Ba2 Mg1 S4 Sr1 [P2/m] / MACE-MPA-0 (machine-learned potential) / E_f: -1.82 eV atom⁻¹
rock-salt zirconium monophosphide / PBEsol / electron-phonon coupling strength λ: 0.648 / 300 K electron mean free path: 4.216 nm
chalcopyrite CuInS2 [I-42d] / r2SCAN (remark: without LO-TO splitting) / top zone-centre optical mode: 320 1/cm; vs lab value: highest zone-centre phonon 328 cm⁻¹ (infrared spectroscopy)
B4 Nb1 Ta2 [Immm] / HSE06 / E_f: -0.90 eV atom⁻¹
potassium aurate (KAuO2) [Cmcm], (001) in-plane biaxial strain of +1.5%, no out-of-plane cell relaxation / PBEsol / static dielectric constant κ: 6.7
Al1 Ir1 Rh1 Ta1 [R3m] / HISS / volume per atom: 14.8 Å^3/atom
Ca1 Eu1 Sn4 [P2/m] / vdW-DF-cx+U (remark: doubtful: it includes the strain energy of another functional's geometry) / mixing enthalpy with respect to P-3m1 CaSn2 and P-3m1 EuSn2: -2.997 meV/atom
ordered Sc0.75In0.25N [I4/mmm] / PBEsol / calculated Eg (direct): 0.606 eV
Br1 Cs2 I1 O1 Rb2 [I4mm] / evGW0@PBEsol / calculated Eg (direct): 2.828 eV
Ba1 Ca2 O3 [Immm] / HSE06 / calculated Eg (direct): 3.931 eV
C4 Si3 Ti1 [Amm2], (001) plane strained biaxially by -1% / r2SCAN / elastic strain energy: 2.600 meV/atom / avg. in-plane stress (+ = tension): -3.696 GPa
Co1 Si1 V1 [F-43m] / r2SCAN / conduction-band effective mass: 0.39 m_e